DFT results

La4RuAu [C2/c], (100) surface, 8.3 Å film by HSE06 hybrid DFT -> mean density of states in a window of roughly ±0.2 eV centred on E$_{F}$ 0.969 states/eV per atom
Mg6RhAg [I4/mmm] by r2SCAN meta-GGA -> volume 19.2 Å³ per atom
Ba3 Po1 Se2 [P-3m1, trigonal], (10-10) facet, 4.1 Å film by HSE06 hybrid DFT -> CBM depth below vacuum 2.16 eV
Cu1 Pt2 Zn1 [R-3m, rhombohedral], V$_{\mathrm{Zn}}^{×}$ defect, 36-atom cell by r²SCAN+SOC -> mean density of states in a window of roughly ±0.4 eV centred on E$_{F}$ 0.463 states/eV per atom
Ce1 In1 Pd2 [P6$_{3}$/mmc, hexagonal], (10-10) facet, 8.0 Å film by r2SCAN meta-GGA (remark: doubtful: it includes the strain energy of another functional's geometry) -> surface energy 1.46 J m⁻²
ilmenite nickel(II) titanate by AM05+U -> net magnetic moment μ 0.40 μB/atom; vs measured: saturation moment per atom = 0.446 μB (in a saturating field, 1.5 K, pulsed-field magnetisation)
Cl2 Co1 O8 [R-3, rhombohedral] by r²SCAN+SOC -> net magnetic moment μ 0.27 μB/atom
S1 Sn1 Te1 [C2, monoclinic] by r2SCAN meta-GGA -> a 13.26 Å, lattice constant b 7.833 Å, cell parameter along the c axis 7.851 Å
Zr3AlO [Cmcm] by DFT (PBEsol) -> mean density of states in a window of roughly ±0.4 eV centred on E$_{F}$ 0.608 states/eV per atom, VRH shear modulus G 74.16 GPa, Hill-averaged Young's modulus 190.4 GPa, VRH Poisson's ratio 0.284, speed of sound (longitudinal, polycrystalline) 6.271 km/s, transverse sound velocity v$_{t}$ of the polycrystalline aggregate 3.447 km/s
Ag3 Cu2 [P-3m1, trigonal] by BLYP -> mean density of states in a window of roughly ±0.4 eV centred on E$_{F}$ 0.286 states/eV per atom
Al6 Co2 Ni3 Ru1 [P2/m, monoclinic] by HSE06 hybrid DFT -> mean density of states in a window of roughly ±0.4 eV centred on E$_{F}$ 0.262 states/eV per atom, spin polarization near the Fermi level 0.54 %, largest single-site spin moment (m$_{max}$) 1.371 Bohr magnetons
C1 Ge1 Si6 [R3m, rhombohedral], (11-20) facet, 3.7 Å film by MS-PBEl (remark: doubtful: it includes the strain energy of another functional's geometry) -> surface energy 0.93 J m⁻²
Al2 Ca1 Te4 [Cccm, orthorhombic], As$_{\mathrm{Te}}$ defect (site 2 of 2), 1 in 16 by r²SCAN+rVV10 -> ΔE$_{sub}$ 1.65 eV
Mn1 Ni1 O6 Y2 [C2/m, monoclinic], V$_{\mathrm{Y}}^{×}$ defect, 40-atom cell, from the pure elements by r²SCAN+rVV10 -> formation energy 11.32 eV
CsRbHg2 [P-1] by PET-MAD-S 1.6 (machine-learned potential) -> VRH shear modulus G 5.08 GPa, Hill-averaged Young's modulus 12.82 GPa, Γ-point frequency of the computational cell's topmost phonon branch 74.79 1/cm, VRH Poisson's ratio 0.262, speed of sound (longitudinal, polycrystalline) 1.636 km/s, transverse sound velocity v$_{t}$ of the polycrystalline aggregate 0.929 km/s
Al1 Ir1 Ni1 Y2 [Imm2, orthorhombic], (1 0 0) facet, 8.3 Å film by HSE06 hybrid DFT (remark: doubtful: it includes the strain energy of another functional's geometry) -> surface energy 1.51 J m⁻²
CaWO4 [I41/a], Ru substituting for Ca, 10% Ru by PBEsol+DMFT -> max. long-lived d moment (PM state) 3.704 Bohr magnetons, largest equal-time local magnetic moment of any d shell 3.744 Bohr magnetons
C3 Ge2 Si3 [Pm, monoclinic], Ga$_{\mathrm{Ge}}$ defect (site 2 of 2), 1 in 8 by r2SCAN meta-GGA -> mean density of states in a window of roughly ±0.4 eV centred on E$_{F}$ 0.119 states/eV per atom
S1 Se1 Te1 Zn3 [Imm2, orthorhombic] by DFT-LDA -> calculated largest E$_{g}$ near the Fermi energy 0.965 eV, calculated energy gap between occupied and unoccupied states 0.965 eV
Br1 Cl2 Li1 Mg1 [P2$_{1}$/m, monoclinic], V$_{\mathrm{Mg}}^{×}$ defect, 30-atom cell by DD-r²SCANH (remark: doubtful) -> calculated largest E$_{g}$ near the Fermi energy 3.779 eV
MnRu2As [Fm-3m] by PET-OMat-S (machine-learned potential) -> softest optical mode frequency at q = 0 (negative if unstable) 167.6 1/cm
Al3 Fe1 Si2 Y3 [P-62m, hexagonal], Ga$_{\mathrm{Si}}$ defect, 1 in 6 by v2-sregTM -> mean density of states in a window of roughly ±0.4 eV centred on E$_{F}$ 0.546 states/eV per atom
Ge1 Ru3 Si2 [P4/mmm, tetragonal], (1 1 0) facet, 6.2 Å film by HSE06 hybrid DFT -> mean density of states in a window of roughly ±0.2 eV centred on E$_{F}$ 0.354 states/eV per atom
ordered ZrIn$_{0.5}$Al$_{0.25}$Ga$_{0.25}$ [P4/mmm, tetragonal] by r2SCAN meta-GGA -> mean density of states in a window of roughly ±0.4 eV centred on E$_{F}$ 0.566 states/eV per atom, E$_{mix}$ (ref. Zr$_{2}$InAl and Zr$_{2}$InGa, both P4/mmm) 3.524 meV atom⁻¹